Computed values

When Cs2GdLaO4 (P-3m1) is calculated with r2SCAN, the volume is 20.1 A^3/atom.

When C15H11Br2CuN2O (P-1) is calculated with r²SCAN+rVV10, the volume is 11.1 A^3/atom.

When AgLa3Rh (P-1) is calculated with r2SCAN, the volume is 29.3 A^3/atom.

We ran r2SCAN on CaLi3P2 (Immm) and found that its volume is 17.1 A^3/atom.

When AcNaS2 (I41/amd) is calculated with r²SCAN+rVV10, the volume is 27.2 A^3/atom.

We ran r2SCAN on Cu5Pd6Se (Immm) and found that its volume is 13.7 A^3/atom.

When Ga3AsTe3 (Pmn21) is calculated with r²SCAN+rVV10, the volume is 28.5 A^3/atom.

We ran r2SCAN on HfZr2Ni2Pt2As4 (Pm) and found that its volume is 17.2 A^3/atom.

When MgNaO4P (Pnma) is calculated with r2SCAN, the volume is 11.1 A^3/atom. Experimentally, MgNaO4P (P212121) has a volume of 10.93 Å³/atom (293 K, diffraction).

We ran r2SCAN on Sr2NiIrIn4 (Amm2) and found that its volume is 23.9 A^3/atom.

We ran r2SCAN on ScZn17Zr (R3m) and found that its volume is 14.8 A^3/atom.

We ran r²SCAN+rVV10 on Br8Cs2Sn3 (C2/m) and found that its volume is 39.5 A^3/atom.

We ran r²SCAN+rVV10 on Co2PdTe6 (P-31m) and found that its volume is 23.1 A^3/atom.

When MgMnNi4 (F-43m) is calculated with r2SCAN, the volume is 12.4 A^3/atom.

We ran r²SCAN+rVV10 on Mg2Ra3Sb4 (C2/m) and found that its volume is 37.3 A^3/atom.

We ran r2SCAN on Na2O6PuSc (R-3) and found that its volume is 12.7 A^3/atom.

We ran r2SCAN on Ca2ZrIr4Ge3 (P-4m2) and found that its volume is 18.8 A^3/atom.

We ran r²SCAN+rVV10 on Ga2SnTe4 (Cccm) and found that its volume is 31.0 A^3/atom.

When GdNaOSe (I-4m2) is calculated with r2SCAN, the volume is 21.3 A^3/atom.

We ran r2SCAN on GaNi12Zr3 (P4/mmm) and found that its volume is 12.4 A^3/atom.

We ran r²SCAN+rVV10 on ILiMgSe (R3m) and found that its volume is 28.4 A^3/atom.

We ran r2SCAN on Li2AcAlO4 (I-42m) and found that its volume is 11.9 A^3/atom.

We ran r2SCAN on Mn5Ni (Amm2) and found that its volume is 13.4 A^3/atom.

We ran r2SCAN on LaHfCo (P4/nmm) and found that its volume is 21.8 A^3/atom.